DFT results

Q: What does MACE-MPA-0 (machine-learned potential) give for AlCu2Ti (P4/nmm, tetragonal)?
A: The volume per atom is 13.9 Å^3/atom.
In the lab, AlCu2Ti (Fm-3m) shows a volume of 13.66 Å³/atom (diffraction).

Q: What does optPBE-vdW give for HfPtSe6Zr (P3m1, trigonal) ((0001)-plane biaxial strain: -1%)?
A: The volume per atom is 25.0 Å^3/atom.

Q: What does SevenNet-l3i5 (machine-learned potential) give for GePb2SSe2 (Imm2, orthorhombic)?
A: The volume per atom is 26.7 Å^3/atom.

Q: What does DFT-HSE06 give for BrCl2Cu2HgI (P1, triclinic)?
A: The volume per atom is 28.6 Å^3/atom.

Task: estimate the DFT (LDA) result for Ag2Al2La (I4/mmm, tetragonal) (uniaxial strain ∥ [110]: +2%).
Answer: volume per atom 20.5 Å^3/atom

Task: estimate the BEEF-vdW result for InNbPb (Cmcm, orthorhombic).
Answer: volume per atom 22.8 Å^3/atom

Q: What does DFT-r2SCAN give for TiAg3Te4 (P-43m)?
A: The volume per atom is 33.6 Å^3/atom.

Task: estimate the DFT-r2SCAN result for AgAlPdPt (P4mm, tetragonal).
Answer: volume per atom 15.1 Å^3/atom

Q: What does DFT-PBEsol give for SrRu2GeP (I4mm)?
A: The volume per atom is 17.8 Å^3/atom.

Task: estimate the PBEsol+D3(BJ) result for AsFO (R-3m, rhombohedral).
Answer: volume per atom 12.1 Å^3/atom

Q: What does HSE06+D3(BJ) give for Hf2Se3Te3Ti (P3m1, trigonal)?
A: The volume per atom is 24.8 Å^3/atom.

Task: estimate the DFT-PBEsol result for CaO4S (Cmcm, orthorhombic).
Answer: volume per atom 13.8 Å^3/atom
In the lab, CaO4S (Cmcm) shows a volume of 12.72 Å³/atom (diffraction).

Q: What does DFT-PBEsol give for ordered Ga0.5Al0.5Bi (I-42d, tetragonal)?
A: The volume per atom is 31.9 Å^3/atom.

Task: estimate the rev-vdW-DF2 result for Al3BN2P2 (P-4m2).
Answer: volume per atom 13.1 Å^3/atom

Q: What does GFN1-xTB (tight binding) give for ordered Ga0.75Al0.25P (Pmm2, orthorhombic)?
A: The volume per atom is 22.2 Å^3/atom.

Task: estimate the Stillinger-Weber (force field) result for ordered Hg0.5Zn0.5Se (I-42d, tetragonal).
Answer: volume per atom 25.3 Å^3/atom